Computed values

| Compound | Space group | Case | lab value | Method | Remark | Result |
|---|---|---|---|---|---|---|
| V6RhGa | Pm-3, #200 | - | - | PET-OMat-S (machine-learned potential) | - | Voigt–Reuss–Hill shear modulus 80.18 GPa; E_VRH 210.2 GPa; C11 337.2 GPa; C12 108.9 GPa; C44 63.10 GPa; Poisson's ratio from the Hill-averaged bulk and shear moduli 0.311 |
| Hf2TiTaN | P4/mmm, #123 | - | - | r2SCAN meta-GGA | - | density of states N(E) averaged over approximately EF ± 0.2 eV 0.565 states/eV per atom; Voigt–Reuss–Hill shear modulus 101.4 GPa; E_VRH 255.8 GPa; C11 298.0 GPa; C12 107.7 GPa; C13 132.6 GPa |
| MgGe3O4 | I4mm, #107 | - | - | mBJ | doubtful | directionally averaged hole effective mass (harmonic mean) 2.721 mₑ |
| In2Ga2N3Sb | R3m | at 4 GPa | - | r2SCAN+SOC | - | cell volume per atom 16.8 Å³/atom |
| RbLiSe | P-6m2, #187 | - | - | r2SCAN meta-GGA | doubtful | directionally averaged hole effective mass (harmonic mean) 1.087 mₑ |
| RhNiSi2 | P4mm, #99 | - | - | SevenNet-l3i5 (machine-learned potential) | doubtful: it relaxed to a cell whose proportions differ from the given one's by over 8% | lowest zone-center optical phonon frequency (negative if imaginary) 149.4 cm^-1 |
| IrO2 | P42/mnm | - | highest zone-centre phonon = 752 cm⁻¹ (rutile, A1g, highest of Raman-active modes only, Raman scattering) | HSE06 hybrid DFT | without LO-TO splitting | highest optical phonon frequency at Γ 771 cm^-1 |
| Mo4Ru3Al | P4/mmm, #123 | fixed Ta4Ru3Al cell | - | HISS | - | theoretical band gap 0.00 eV |
| In2AlPAs2 | P3m1, #156 | - | - | r2SCAN meta-GGA | - | directionally averaged hole effective mass (harmonic mean) 0.171 mₑ |
| MgHg3Te4 | P-43m | - | - | WC | - | ΔHf -0.28 eV atom⁻¹ |
| SrIrZn2 | R3m, #160 | - | - | HSE06 hybrid DFT | without LO-TO splitting | highest optical phonon frequency at Γ 223 cm^-1 |
| NaRhTe2 | R-3m | - | - | GGA-PBEsol | doubtful: the gap is so narrow that the bands may be inverted | directionally averaged hole effective mass (harmonic mean) 0.562 mₑ |
| AgBiTe2 | R-3m, #166 | - | - | GGA-PBEsol | - | density of states N(E) averaged over approximately EF ± 0.2 eV 0.183 states/eV per atom; average electron speed at the Fermi level 5.782 10⁵ m/s; Voigt–Reuss–Hill shear modulus 20.79 GPa; E_VRH 55.82 GPa; C11 87.45 GPa; C12 43.07 GPa |
| Cs2RbTlCl4 | I4/mmm, #139 | - | - | GGA-PBEsol | without LO-TO splitting | highest optical phonon frequency at Γ 139 cm^-1 |
| TaRhCo | P63/mmc, #194 | - | - | HSE06 hybrid DFT | - | ΔHf -0.27 eV atom⁻¹ |
| BaAg2VS4 | I222, #23 | - | - | HSE12 | - | magnetic moment per atom 0.12 Bohr magnetons per atom |
| ordered GaP0.6As0.4 | Imm2, #44 | - | GaP0.6As0.4 (alloy, F-43m): band gap = 2.1 eV (300 K) | MVS | - | theoretical band gap 1.99 eV |
| Cd3Mg2SeTe4 | I-4m2 | - | - | r2SCAN meta-GGA | - | electron effective mass m* 0.13 mₑ |
| SrLu2O4 | Fd-3m | on the lattice of CaLu2O4 | - | r2SCAN meta-GGA | - | mean NN distance 2.224 angstrom; average nearest-neighbor distance at the 4-coordinate Sr site 2.318 angstrom |
| KIO3 | P63, #173 | - | KIO3 (P1): optical gap = 4.02 eV (single crystal, 298 K, optical absorption edge) | optB88-vdW | - | theoretical band gap 3.44 eV |
| C | Fd-3m, #227 | [111] axis strained uniaxially by -1.2% | unstrained C (Fd-3m): volume = 5.67 Å³/atom (diffraction) | MS0 | - | cell volume per atom 5.6 Å³/atom |
| Mg2SnO4 | Pbam, #55 | - | - | HSE06 hybrid DFT | doubtful: it includes the strain energy of another functional's geometry | ΔE (vs. Fd-3m phase) 8.92 meV/atom |
| Pb3MgSnS5 | R3m, #160 | - | - | PET-OMat-S (machine-learned potential) | without LO-TO splitting | highest optical phonon frequency at Γ 278 cm^-1 |
| Sr2AuCuAs2 | P-6m2 | - | - | HSE06 hybrid DFT | - | lowest zone-center optical phonon frequency (negative if imaginary) 62.22 cm^-1 |